crystal & symmetry & case & method & remark & volume [Å³/atom] & measured \\
\hline
zirconium nitride & P6$_{3}$/mmc, no. 194 & - & MACE-MPA-0 (machine-learned potential) & - & 12.6 & ZrN (Fm-3m): volume = 11.99 Å³/atom (diffraction) \\
ZrTa & R-3m, no. 166 & - & EAM (force field) & - & 20.6 & - \\
K3ClBr2 & P-6m2 & P-6m2 order with 38% unlike pairs & DFT-PBEsol & - & 33.7 & - \\
Ga$_{2}$InN$_{3}$ & R3, no. 146 & ε_[0001] = -0.8%, uniaxial & DFT (r2SCAN) & - & 12.7 & - \\
WCrO$_{6}$ & P4/mmm, no. 123 & at 6 GPa & PET-OMat-S (machine-learned potential) & - & 13.3 & - \\
Si$_{2}$CO$_{6}$ & C222, no. 21 & - & DFT-PBEsol & - & 11.6 & - \\
rock-salt strontium selenide & Fm-3m, no. 225 & - & DFT-PBE & - & 31.3 & volume = 30.23 Å³/atom (diffraction) \\
Hf$_{3}$N$_{2}$O$_{3}$ & Cmcm, no. 63 & ε_[100] = -2.25%, uniaxial & DFT (r2SCAN) & - & 13.9 & - \\
Mo2N & I41/amd & -1% biaxial strain in the (001) plane & PET-OMat-S (machine-learned potential) & - & 11.9 & unstrained Mo2N (I41/amd): volume = 11.76 Å³/atom (diffraction) \\
LiCuMn$_{2}$O$_{4}$ & P-1, no. 2 & - & DFT-PBE & - & 12.0 & - \\
WMoS$_{2}$Se$_{2}$ & P-6m2, no. 187 & ε_[1-100] = +1.5%, uniaxial & r2SCAN+D3(BJ)-ATM & - & 19.6 & - \\
BaSrTi2O6 & Fm-3m & - & PET-OMat-S (machine-learned potential) & - & 12.7 & - \\
Zr2NbWC4 & C2/m & -1.2% uniaxial strain along [100] & DFT-PBEsol & - & 11.5 & - \\
MgMnSSe & R3m, no. 160 & - & MACE-MPA-0 (machine-learned potential) & not the ground state & 19.5 & - \\
TaPtGe & P4/nmm, no. 129 & at 2 GPa & DFT-PBE & - & 17.1 & - \\
BaPbZr2O6 & P4/mmm & - & MACE-MPA-0 (machine-learned potential) & - & 15.2 & - \\
AgCdVO4 & Pnma & -3.6% uniaxial strain along [001] & DFT-PBE & - & 13.8 & unstrained AgCdVO4 (Pnma): volume = 13.29 Å³/atom (diffraction) \\
ThCr2Si2-type LaCo$_{2}$Si$_{2}$ & I4/mmm, no. 139 & - & DFT-PBE & - & 16.2 & volume = 16.27 Å³/atom (diffraction) \\
α-aluminum fluoride & R-3c, no. 167 & - & DFT (LDA) & - & 9.7 & volume = 10.92 Å³/atom (diffraction) \\
YBiAlN$_{3}$ & Imm2, no. 44 & at 4 GPa & PET-MAD-S 1.6 (machine-learned potential) & - & 13.0 & - \\
MoSSe & P-6m2 & - & DFT (LDA) & - & 18.2 & - \\
In$_{3}$GaN$_{4}$ & P3m1, no. 156 & +1.5% biaxial strain parallel to (0001) & PET-OMat-S (machine-learned potential) & - & 15.3 & - \\
MnFe$_{2}$Pd$_{9}$ & P4/mmm, no. 123 & - & DFT-PBE & - & 14.8 & - \\
NbMoV2O8 & Pmmm & -1.6% biaxial strain in the (001) plane & SevenNet-l3i5 (machine-learned potential) & - & 11.3 & - \\